First-principles data

C4H3Cl2NS [P21/c], at a pressure of 1.5 GPa by LDA → cell volume per atom 12.0 Å³/atom; vs experiment: C4H3Cl2NS (P21/c) at ambient pressure: volume = 15.05 Å³/atom (293 K, diffraction)
BeNi2Si [P4/mmm] by PET-OMat-S (machine-learned potential) → lowest zone-center optical phonon frequency (negative if imaginary) 149.1 1/cm
Ta4MoSSe9 [R3m] by r2SCAN → computed band gap 0.00 eV
RhSnTe [P21/c], at 1 GPa by M05-2X → computed Eg (direct) 2.725 eV
NiAu2CuSn2 [Immm] by PET-OMat-S (machine-learned potential) (remark: without LO-TO splitting) → highest phonon wavenumber at q = 0 (without LO–TO splitting) 178 1/cm
Li7TaO6 [R3], biaxial ε∥ = -0.5%, (10-10) plane by evGW0@r2SCAN → computed band gap 7.36 eV
Zr5Se6Te4 [P-3m1], +1% biaxial strain in the (0001) plane, other dimensions held by LDA → density of states N(E) averaged over approximately EF ± 0.4 eV 0.289 states/eV per atom
Sc4TiCd5 [P4/mmm], biaxial ε∥ = +1%, (110) plane by HSE06 → computed band gap 0.00 eV
ordered Hf0.5Zr0.5Si2C3 [Cm], under biaxial strain of +2% in the (001) plane, other dimensions fixed by HSE06 → effective mass of electrons 0.34 m0
WSbBi [I4/mmm] by r2SCAN (remark: doubtful: it includes the strain energy of another functional's geometry) → formation energy 0.24 eV atom⁻¹
In3GaAl3P7 [R3m], biaxial ε∥ = -2%, (0001) plane by r2SCAN → hole effective mass (harmonic mean over directions) 0.333 m0, strain energy 10.18 meV/atom, mean in-plane stress σ∥ (positive = tensile) -3.687 GPa
K4Au2PBi [Amm2], -2% uniaxial strain along [100] by PBEsol → computed band gap 0.91 eV
ZnPo [P63mc] by PBEsol → bulk elastic modulus 43 GPa
InAl5As5Sb [Cm] by r2SCAN+D3(BJ) → computed Eg (direct) 1.484 eV
Ta5Nb4 [Fmmm] by PBEsol (remark: without LO-TO splitting) → highest phonon wavenumber at q = 0 (without LO–TO splitting) 194 1/cm
MnFe3 [Pmma], +3% [100] uniaxial strain by PBEsol → d_max from Mn to its first coordination shell 2.824 Å, mean transverse normal strain -0.800 %
Zn4P6N12S [I-43m], -4.5% axial strain along [111] at fixed cross-section by PET-OMAD-S+D3(BJ) (machine-learned potential) → strain energy 21.87 meV/atom, uniaxial tensile stress (negative in compression) -13.37 GPa
tetragonal CHN [I4mm], at 1 GPa by LDA (remark: without LO-TO splitting) → highest phonon wavenumber at q = 0 (without LO–TO splitting) 2841 1/cm
Pb4SnSe2Te3 [Imm2] by r2SCAN → formation energy -0.51 eV atom⁻¹
ordered SnS0.5Te0.5 [P4/mmm] by r2SCAN → cell volume per atom 28.6 Å³/atom
Co3Ni3Pt2 [Pmmm] by EAM (force field) → cell volume per atom 11.7 Å³/atom
Nb5MoCo4 [P4/mmm], biaxial ε∥ = -0.5%, (001) plane by r2SCAN → computed band gap 0.00 eV
Sc5Co4Sb [P4/mmm] by r2SCAN → density of states N(E) averaged over approximately EF ± 0.2 eV 0.421 states/eV per atom, spin polarisation near the Fermi level 12.94 %, maximum local spin moment 1.278 μ_B
Ag5PO4F2 [Amm2] by HSE06 → cell volume per atom 14.5 Å³/atom